First-principles data

Calculations on a sheet of orthorhombic SiAs2 (Pbam) (3 layers) with HISS yield a conduction band minimum below the vacuum level of 3.67 eV.
With DFT-r2SCAN, we obtain for the point defect Al_{Ga} (site 3 of 4) in ordered GaAs0.5Sb0.5 (No. 31) (1 of 16 replaced) an a-axis length of 4.176 Å, a cell length b of 16.69 Å, a c-axis lattice parameter of 5.898 Å, a mean dopant–neighbour distance over the 4 closest atoms of 2.552 Å and a relative change in volume per atom of 0.100 %.
With DFT-HSE06, we obtain for the Mg2CdN2(110) surface (No. 139) (slab thickness = 6.6 Å) a conduction band minimum below the vacuum level of 3.31 eV.
With DFT-r2SCAN, we obtain for the Pd2NiTe6(010) surface (No. 12) (slab thickness = 4.0 Å) an avg. NN distance rNN of 2.535 Å, a z_max − z_min of the slab's atomic positions of 2.579 Å and a separation of the closest pair of atoms of 2.459 Å.
With v2-sregTM, we obtain for the (100) surface of V6Mo (C2/m) (17.8 Å film) a near-Fermi-level density of states (DOS, window half-width ≈ 0.2 eV) of 1.446 states/eV per atom.
With DFT-PBEsol, we obtain for m-zirconia an a-axis length of 5.128 Å, a cell length b of 5.212 Å and a c-axis lattice parameter of 5.295 Å. Experimentally, it has a = 5.151, b = 5.212, c = 5.317 Å (high-resolution neutron powder diffraction, on the paper's own axes).
Calculations on EuMoO4 (europium(II) molybdate) (No. 15) with DFT-PBEsol yield an a-axis length of 7.482 Å, a cell length b of 11.51 Å and a c-axis lattice parameter of 5.290 Å.
Calculations on the neutral point defect Vac_{Mo} (site 1 of 2) in VMo2TaS8 (No. 25) (vs. pure elements, 24 atoms/cell) with rVV10 yield a formation energy E_f of 4.61 eV.
Calculations on Ba3Fe2ZnO9 (No. 164) with DFT-PBEsol yield a near-Fermi-level density of states (DOS, window half-width ≈ 0.4 eV) of 0.321 states/eV per atom, an electron spin polarization in an energy window around EF of -12.85 % and a maximum spin magnetic moment on a single atom of 2.359 μ_B.
Calculations on the point defect Na_{In} in orthorhombic lanthanum indate (No. 62) (1 of 8 replaced) with DD-RSH-CAM yield a calculated width of the largest electronic gap close to EF of 3.903 eV, a calculated energy gap between occupied and unoccupied states of 1.254 eV, a total spin magnetic moment of the cell of 2 μ_B and a maximum spin magnetic moment on a single atom of 0.344 μ_B.
Calculations on SbSe11Cl6 (No. 1) (small pair separation) with optB88-vdW (remark: doubtful: it includes the strain energy of another functional's geometry) yield a pair association energy (negative favors association) of 0.332 eV.
Calculations on Pb2FeBiO6 (No. 12) with DFT-r2SCAN (remark: not the ground state) yield an a-axis length of 9.718 Å, a cell length b of 5.680 Å, a c-axis lattice parameter of 5.954 Å, a crystal density of 9.431 g/cc, an avg. NN distance rNN of 2.037 Å and a lattice angle β of the conventional cell of 123.8 °.
Calculations on IrGe2 (No. 12) with DFT-r2SCAN yield an a-axis length of 5.841 Å, a cell length b of 11.52 Å and a c-axis lattice parameter of 5.854 Å.
Calculations on the neutral point defect C_{N} in Ta6CN2 (No. 164) (supercell size: 36 atoms) with DFT-r2SCAN yield a mean outward displacement of first-shell atoms from the defect site of -0.003 Å and a largest displacement of a host atom of 0.011 Å.
With DFT-r2SCAN, we obtain for the ScZrRu2(110) surface (No. 225) (slab thickness = 6.8 Å) a near-Fermi-level density of states (DOS, window half-width ≈ 0.2 eV) of 0.985 states/eV per atom.
Calculations on the neutral point defect V_{Sr} (10-fold site) in Sr3AlO4H (No. 140) (supercell size: 36 atoms) with DFT-PBEsol (remark: doubtful: the moment doesn't fit the electron count, so bands are partly filled on this k-mesh) yield a total spin magnetic moment of the cell of 1.778 μ_B and a maximum spin magnetic moment on a single atom of 0.134 μ_B.